Computed values

delafossite AgGaO2 (R-3m) by revPBE+D3 → isotropic shear modulus 43.6 GPa, polycrystalline Young's modulus E 119 GPa, aggregate Poisson's ratio 0.362, elastic stiffness coefficient c11 236 GPa, elastic stiffness coefficient c12 80.8 GPa, elastic stiffness coefficient c13 70.2 GPa
L12 FePd3 by DFT-PBEsol → site-resolved spin magnetic moment of Pd 0.36 Bohr magnetons; vs lab value: ordered moment = 0.34 μB (Cu3Au type, for Pd)
ceria (CeO2) (Fm-3m) by DFT-PBEsol → elastic stiffness coefficient c33 358 GPa, elastic stiffness coefficient c44 59.2 GPa, elastic stiffness coefficient c66 59.2 GPa; vs lab value: C44 = 60 GPa (Brillouin scattering)
antifluorite Mg2Sn (Fm-3m) by DFT (LDA) → cell volume per atom 24.6 Å³ per atom; vs lab value: volume = 25.80 Å³/atom (diffraction)
Bi2MnTe4 (R-3m) by DFT-r2SCAN → cell volume per atom 33.2 Å³ per atom; vs lab value: volume = 31.69 Å³/atom (diffraction)
L12 TaRh3 by r²SCAN+D4 → formation energy per atom -0.64 eV/atom
NaCl-type YbSe by LAK → bulk modulus 55 GPa; vs lab value: bulk modulus = 61 GPa
Ba6BiB3S12 (P21/c) by DFT-r2SCAN → formation energy per atom -1.65 eV/atom
Heusler Co2MnSi (Fm-3m) by DFT-PBE → site-resolved spin magnetic moment of Co 1.07 Bohr magnetons, site-resolved spin magnetic moment of Mn 2.89 Bohr magnetons; vs lab value: ordered moment = 0.75 μB (Heusler, for Co), ordered moment = 3.57 μB (Heusler, for Mn)
gamma-Ge3N4 (Fd-3m) by DFT-PBE → cell volume per atom 10.3 Å³ per atom
rutile CrO2 (P42/mnm) by DFT-HSE06 → theoretical Eg 0.00 eV
NaSc(SeO3)2 (Pnma) by vdW-DF-cx → formation energy per atom -1.79 eV/atom
cubic Rb2SnBr6 by revPBE+D3 → theoretical smallest valence-to-conduction band separation at the same k-point 1.24 eV
layered LiCoO2 (R-3m) by PBE+U → elastic stiffness coefficient c33 222 GPa, elastic stiffness coefficient c44 54.0 GPa, elastic stiffness coefficient c66 130 GPa
rock-salt BaO by PBE+D3 → maximum phonon frequency at Γ with the non-analytical term correction 393 cm-1, ωLO(q → 0) 393 cm-1; vs lab value: zone-centre LO phonon = 440 cm⁻¹
AuCl3 (P21/c) by HSE06+D3 → a-axis lattice constant 6.506 Å, lattice parameter b 10.872 Å, c 6.476 Å, lattice angle β 114.20 degrees; vs lab value: a = 6.57, b = 11.04, c = 6.44 Å (X-ray cell quoted from Acta Cryst. 11, on the paper's own axes)
NaLuS2 (R-3m) by B3LYP → formation energy per atom -2.10 eV/atom
SrGeO3 (Pm-3m) by PBE+D3 → cell volume per atom 11.2 Å³ per atom; vs lab value: SrGeO3 (C2/c): volume = 15.91 Å³/atom (293 K, diffraction)
NaBa2Cu3S5 (C2/m) by SCAN → a-axis lattice constant 16.488 Å, lattice parameter b 5.500 Å, c 10.379 Å, lattice angle β 98.46 degrees
CdCr2S4 thiospinel, at the r2SCAN-D3 optimized geometry by DFT-HSE06 (remark: on the structure from r²SCAN+D3, of the electrons alone, at long wavelengths) → refractive index (RI) 2.71, optical anisotropy Δn 0.000; vs lab value: refractive index = 2.84 (spinel, at 10000 nm, 298 K, ellipsometry)
SrB4O7 (Pmn21) by BEEF-vdW → theoretical Eg 7.37 eV; vs lab value: optical gap = 10.33 eV (orthorhombic Pmn21, optical absorption edge)
Na2Ti2Sb2O (I4/mmm) by HSEsol → formation energy per atom -1.23 eV/atom
D8m V5Si3 by MACE-MPA-0 (a learned potential that was trained on PBE), at its own relaxed structure and not DFT's → cell volume per atom 13.0 Å³ per atom; vs lab value: volume = 13.21 Å³/atom (diffraction)
inverse spinel NiFe2O4 (Imma) by revPBE → total magnetic moment per atom 0.29 μB/atom; vs lab value: NiFe2O4 (spinel, Fd-3m): saturation moment per atom = 0.329 μB (low temperature)
CrS (C2/c) by DFT-r2SCAN → site-resolved spin magnetic moment of Cr 3.32 Bohr magnetons; vs lab value: ordered moment = 3.4 μB (monoclinic, for Cr, neutron diffraction)
double perovskite Cs2NaFeCl6 by optB88-vdW → site-resolved spin magnetic moment of Fe 3.84 Bohr magnetons; vs lab value: ordered moment = 3.4 μB (for Fe, 1.5 K, neutron powder diffraction)
CoSb3 (Im-3) by r²SCAN+rVV10 → elastic stiffness coefficient c33 208 GPa, elastic stiffness coefficient c44 58.0 GPa, elastic stiffness coefficient c66 58.0 GPa
BiCu3S3 (P212121) by revTPSS (remark: it relaxed far from the starting structure) → cell volume per atom 17.6 Å³ per atom; vs lab value: volume = 19.26 Å³/atom (diffraction)
orthorhombic ZnGeN2 (Pna21) by PBE0 → formation energy per atom -0.26 eV/atom
perovskite KCoF3 (Pm-3m) by DFT-r2SCAN (remark: the highest polar mode's) → TO phonon frequency at Γ 438 cm-1
marcasite-type FeSe2 (Pnnm) by DFT-r2SCAN → a-axis lattice constant 4.781 Å, lattice parameter b 5.756 Å, c 3.582 Å; vs lab value: a = 4.783, b = 5.777, c = 3.579 Å (50 K, diffraction, on the paper's own axes)
K2Sn2S5 (C2/c) by revPBE+D3 → formation energy per atom -0.85 eV/atom